Calculated properties

When the (11-2) HfTi5N4 surface (space group C2/m) is calculated with DFT-r2SCAN, the E_surf is 1.74 J m⁻².
We ran r2SCAN+rVV10 on CuPt2Se4 (space group P2/m) and found that its net spin moment is 0.00 μB/atom.
When the (001) surface of CaCoSi2 (space group P21/m) (no spin) is calculated with DFT-r2SCAN, the E_surf is 1.19 J m⁻².
When tetragonal silver indium disulfide is calculated with DFT-r2SCAN, the lattice contribution to the thermal conductivity at 300 K, maximized over direction (Boltzmann equation, r2SCAN functional) is 1.00 W/m·K.
We ran DFT-r2SCAN on MgGeTeO6 (space group P-31c) and found that its modulus of elasticity in shear is 79 GPa and its Young modulus is 199 GPa.
We ran AMSET without the carriers' screening of phonons (r2SCAN's bands fitted to HSE06's, with spin-orbit coupling) on RbPSe3 (space group P3121) and found that its fraction of hole scattering due to polar phonons in the pure crystal at 900 K is 97 %, its p-type power factor anisotropy at 900 K (AMSET, best-axis peak over worst-axis value at the same doping) is 10.2, its AMSET best-axis power factor S²σ at optimal hole doping at 900 K is 3.2 μW/(cm K²), its AMSET-predicted p-type electrical conductivity at a carrier density of 10¹⁹ cm⁻³ and T = 900 K is 1 S/cm and its hole drift mobility μ computed using AMSET at a carrier density of 10¹⁹ cm⁻³ and 900 K is 1 cm2/V·s.
When K3V3O8 (space group P-3m1) (gap: HSE06, wavelength: 589, thickness: 500) is calculated with r2SCAN+U with independent particles and HSE06's gap, the linear absorption coefficient at a wavelength of 589 nm is 0.00 per μm, the photovoltaic efficiency limit for an absorber thickness of 500 nm is 3.4 %, the high-frequency dielectric constant ε∞ in the independent-particle approximation is 3.84 and the Abbe number is 15.9.
We ran DFT-r2SCAN on WGeAs (space group C2/m) and found that its hardening of the highest Raman-active phonon for 1% linear compression is 16.7 cm-1.
We ran r2SCAN, of the electrons alone, at long wavelengths on Ba4Zr3O10 (space group I4/mmm) and found that its birefringence is 0.011 and its index of refraction (n) is 2.079.
When AgCdInS3 (space group Cm) is calculated with G0W0 from r2SCAN, the G₀W₀ valence-band complexity factor is 5.6, the mh* (G0W0, lightest direction) is 0.33 mₑ, the assured Nv*K* for holes from single-shot GW is 4.3 and the assured hole density-of-states effective mass (G0W0) is 2.29 mₑ.
When V2Cu (space group P21/m) is calculated with DFT-r2SCAN, the modulus of elasticity in shear is 68 GPa and the Young modulus is 178 GPa.
When PdAl (space group P213) is calculated with DFT-r2SCAN, the bulk modulus B is 166 GPa.
We ran r2SCAN+rVV10, from the Fermi surface on KPb4S5 (space group C2/m) and found that its mean plasma frequency is 1.90 eV.
When Mg6MnO8 (space group Fm-3m) is calculated with r2SCAN+U (remark: without scattering by spins), the r2SCAN+U phonon thermal conductivity in the a direction at 300 K from Boltzmann transport theory is 16.89 W/m·K, the lattice thermal conductivity along the b axis at 300 K (BTE, r2SCAN+U) is 16.89 W/m·K, the c-axis lattice thermal conductivity at 300 K from the Boltzmann transport equation with r2SCAN+U is 16.89 W/m·K, the largest principal value of the r2SCAN+U BTE lattice thermal conductivity tensor at 300 K is 16.89 W/m·K and the average κL at 300 K without isotope scattering (r2SCAN+U, phonon BTE) is 17.39 W/m·K.
We ran r2SCAN+U on CaLaMnNbO6 (space group P21) and found that its V/N is 12.8 Å^3/atom.
When Mg3Pd4Bi (space group Im-3m) is calculated with DFT-r2SCAN, the net spin moment is 0.00 μB/atom.
We ran DFT-r2SCAN on the (001) Cu2ZnGeTeS3 surface (space group Cm) and found that its E_surf is 0.42 J m⁻².
When the (100) Pt4B3 surface (space group C2/c) is calculated with DFT-r2SCAN, the E_surf is 1.18 J m⁻².
When AgZn2GaSe4 (space group I-42m) is calculated with PBEsol, with HSE06's band energies, the weighted electron mobility μ(m*_DOS/me)^(3/2) is 45 cm2/V·s, the μ(m*_DOS/m0)^(3/2) for holes is 50 cm2/V·s, the basal-plane hole mobility (tetragonal, trigonal or hexagonal crystal) is 59 cm2/V·s, the mobility of electrons along the unique axis c of a uniaxial crystal is 1000 cm2/V·s and the ambipolar charge-carrier mobility (μ_amb) is 122 cm2/V·s.
We ran DFT-HSE06 on double perovskite Ba2ErSbO6 (remark: 4f moments left out) and found that its net spin moment is 0.00 μB/atom.
We ran DFT-r2SCAN on Fe2Al (space group P-3m1) and found that its E_form is -0.23 eV per atom.
When Nb3N2 (space group Immm) (temperature: 300) is calculated with Boltzmann equation in the hybrid HSE06, the mean frequency-normalised phonon linewidth at 300 K from HSE06 Boltzmann transport is 0.37 % and the coherence (tunnelling) conductivity normalised to total κL at 300 K (HSE06 + BTE) is 0.33 %.
We ran DFT-r2SCAN on ErRh2CuB (space group P4/mmm) and found that its V/N is 14.1 Å^3/atom.
When Gd3CuO6 (space group Amm2) is calculated with derived from displacements and Berry phases for the dielectric response (r2SCAN+U), the lowest polar phonon frequency is 104 cm-1.
We ran DFT-r2SCAN on the (21-30) Y2CTe surface (space group P63/mmc) and found that its E_surf is 0.90 J m⁻².
We ran DFT-r2SCAN on Ca4Mg3H14 (space group P-62m) and found that its volumetric mass density is 1.79 g/cm^3, its E_hull (compound itself excluded from the hull) is 1 meV per atom and its atomisation energy per atom is 2.70 eV per atom.
When SrSb2 (space group P21/m) is calculated with r2SCAN+rVV10, the E_form is -0.82 eV per atom.
When Tl2Cu2SnS4 (space group Ibam) is calculated with r2SCAN+rVV10, the V/N is 22.4 Å^3/atom. Experimentally, it has a volume of 22.58 Å³/atom (175 K, diffraction).
When Cs10Mo6N15 (space group R-3c) is calculated with DFT-r2SCAN, the modulus of elasticity in shear is 23 GPa and the Young modulus is 58 GPa.
We ran DFT-r2SCAN on RbEr2Cu3S5 (space group Cmcm) and found that its bulk modulus B is 62 GPa.
When MgZnO2 (space group P3m1) is calculated with B3LYP, the clamped-ion dielectric permittivity ε(∞) is 3.18, the lowest Γ-point optical vibrational wavenumber is 141 cm-1 and the highest phonon frequency at Γ with the non-analytical term correction is 659 cm-1.
We ran r2SCAN+rVV10 on Sr6Nb7O21 (space group R-3) and found that its minimum plasma energy over polarizations is 3.80 eV, its ratio of the second-largest to the largest principal plasma energy is 1, its solar absorptance of a flat surface is 41 %, its visible light transmission (VLT) at 10 nm film thickness is 98 %, its LSPR quality factor −ε′/ε″ (λ = 633 nm) is 2.07 and its reflectance at 633 nm is 64 %.